Computed values

| Formula | Symmetry | Case | observed | Theory | Remark | Result |
|---|---|---|---|---|---|---|
| ordered Mg0.5Zn2.5Sb2 | P-42m | P = 1.5 GPa | - | LDA | doubtful | density of states within about 0.2 eV of the Fermi level 0.203 states/eV per atom |
| PbZn2SeTe2 | Imm2 | - | - | PBEsol | doubtful | hole mass (harmonic mean over directions) 0.487 m_e |
| Zn3In2S6 | P3m1 | - | volume 22.29 Å³/atom (diffraction) | r²SCAN+D3(BJ) | - | volume 21.2 Å³ per atom |
| TiPtSe4 | P2/m | - | - | PET-MAD-S 1.6 (machine-learned potential) | doubtful: it includes the strain energy of another functional's geometry | energy of formation -0.77 eV per atom |
| MoSeS | P-3m1 | +0.8% biaxial strain in the (0001) plane | MoSeS (P3m1): optical gap 1.68 eV (film, 1 layer, photoluminescence) | HSE06@PBE | - | calculated band gap 0.89 eV |
| VMo3Te2S6 | Pm | uniaxial ε_[100] = +1.6%, ε_⊥ = 0 | - | rVV10 | - | density of states within about 0.4 eV of the Fermi level 0.440 states/eV per atom; energy relative to the unstrained cell 2.633 meV/atom; uniaxial stress, positive in tension 2.487 GPa |
| ordered RuGe0.75Sn0.25 | R3 | - | - | GW (G0W0 from PBEsol) | doubtful: the step to a band edge, which was taken from another method's bands, may not hold here | calculated band gap 0.22 eV |
| L21 NbRu2Al | - | - | - | AM05 | - | density of states within about 0.2 eV of the Fermi level 0.082 states/eV per atom |
| In2O | Pn-3m | - | - | AM05 | - | density of states within about 0.2 eV of the Fermi level 0.512 states/eV per atom |
| cubic GeTiO3 | - | - | - | PBE | without LO-TO splitting | top optical phonon 543 cm⁻¹ |
| Be3Ti | R-3m | - | - | r2SCAN | - | density of states within about 0.4 eV of the Fermi level 0.335 states/eV per atom; spin polarisation near the Fermi level 0.92 %; largest spin moment on one atom 0.752 μB |
| ordered Hg0.5Zn0.5Se | P3m1 | P = 4.5 GPa | - | r2SCAN | - | volume 24.3 Å³ per atom |
| VSnTe4 | P3m1 | ferromagnetically ordered | - | HSE06 | - | calculated band gap 0.00 eV |
| IrCu | Pm-3m | - | - | PET-OMAD-S (machine-learned potential) | - | volume 12.7 Å³ per atom |
| CdHgSTe | Pmm2 | ε_biax = +1% in the (001) plane | - | PBE+D4 | - | energy relative to the unstrained cell 0.680 meV/atom; mean in-plane stress, positive in tension 0.358 GPa |
| ordered Co2Ge0.5Sn0.5 | P-6m2 | P = 7.5 GPa | - | r2SCAN | - | density of states within about 0.2 eV of the Fermi level 0.990 states/eV per atom |